First-principles data

Compound, Symmetry, System, Method, Remark, Result, measured
AlBa2Mg3, "R-3m, #166", -, HSE06, -, volume per atom 31.8 Å³/atom, "AlBa2Mg3 (P63/mmc): volume = 29.41 Å³/atom (293 K, diffraction)"
CaMg2PdPt, "Cmcm, #63", -, r2SCAN, -, average distance from Pd to its 5 nearest neighbors 2.656 Å, -
Ba2Au3Pb, Pmm2, on the lattice of Ba2Au3Ge, HSE06, without LO-TO splitting, highest-frequency Γ mode without LO–TO splitting 157 cm-1, -
MoO6Y2, "I-42m, #121", keeping the Lu2MoO6 lattice, B1WC, -, calculated energy band gap 5.04 eV, -
AlNaP2S3Se3, "P1, #1", -, r2SCAN+D3(BJ)-ATM, -, "energy of mixing ΔE_mix (reference states: NaAlP2Se6 and NaAlP2S6, both in space group C2) 5.924 meV per atom", -
CoHfRh2, "P4/mmm, #123", -, r2SCAN, -, density of electronic states g(E) within roughly 0.2 eV on either side of the Fermi level 0.525 states/eV per atom; Fermi velocity averaged over the Fermi surface 4.601 10⁵ m/s; electron spin polarization in an energy window around E_F -46.65 %; max. atomic spin moment m_s 2.080 Bohr magnetons, -
AuClS2, "C222_1, #20", keeping the AuS2Br lattice, PET-OMat-S+D3(BJ) (machine-learned potential), without LO-TO splitting, highest-frequency Γ mode without LO–TO splitting 640 cm-1, -
A15 Nb3Sn, Pm-3n, +2% uniaxial strain along [111], PBEsol, -, volume per atom 18.2 Å³/atom, unstrained Nb3Sn (Pm-3n): volume = 18.42 Å³/atom (diffraction)
Ga7P5Sb2, "R3m, #160", -, HSEsol, -, calculated lowest direct band-gap energy E_dir 0.452 eV, -
Ag2GeSeTe2, "Cmc2_1, #36", -, HISS+SOC, -, calculated energy band gap 0.77 eV, -
wurtzite zinc oxide, "P6_3mc, #186", "(11-20) biaxial strain, ε = +0.8%", PBEsol, -, volume per atom 11.9 Å³/atom, "unstrained ZnO (P63mc): volume = 11.90 Å³/atom (293 K, diffraction)"
Ge6STe5, "C2/m, #12", -, MACE-MPA-0 (machine-learned potential), -, compression modulus 50 GPa, -
KNaS4Ta2, "P-3m1, #164", -, PET-MAD-S 1.6 (machine-learned potential), -, compression modulus 76 GPa, -
HfI6V, "C2/m, #12", "(0001) biaxial strain, ε = +0.75%", CHGNet 0.3.0+D3(BJ) (machine-learned potential), -, volume per atom 34.2 Å³/atom, -
Ba2CdF2Te2, "P-4m2, #115", keeping the Ba2ZnTe2F2 lattice, PBE0, without LO-TO splitting, highest-frequency Γ mode without LO–TO splitting 267 cm-1, -
Ge7S2Se2Te3, "R-3m, #166", -, PBEsol, -, lowest optical phonon frequency at Γ (imaginary shown as negative) -105.1 cm-1, -
GePb, "Cm, #8", keeping the SnGe lattice, PBEsol, -, density of electronic states g(E) within roughly 0.2 eV on either side of the Fermi level 0.370 states/eV per atom, -
4H-silver, "P6_3/mmc, #194", uniaxial strain ∥ [11-20]: -2.4%, HISS, without LO-TO splitting, highest-frequency Γ mode without LO–TO splitting 152 cm-1, -
YSc2C2, P-3m1, -, PBEsol, -, volume per atom 17.7 Å³/atom, -
Sc4In3N7, R3m, -3% uniaxial strain along [0001], PBEsol, without LO-TO splitting, highest-frequency Γ mode without LO–TO splitting 630 cm-1, -
Ag3Rb3Sb2, "R-3m, #166", -, PBEsol, -, volume per atom 32.5 Å³/atom, -
Hf2ZrSe4Te2, P3m1, -, r2SCAN+rVV10, -, density of electronic states g(E) within roughly 0.2 eV on either side of the Fermi level 0.144 states/eV per atom, -
ordered Sc0.5Al0.5N, "R3m, #160", keeping the GaAlN2 lattice, PBEsol, -, mean nearest-neighbour (NN) spacing 1.882 Å; average Sc-site bond length (4 nearest neighbors) 1.978 Å, -
CuGa2PSe2, "I-4m2, #119", keeping the CuIn2PSe2 lattice, vdW-DF2, -, calculated energy band gap 0.00 eV, -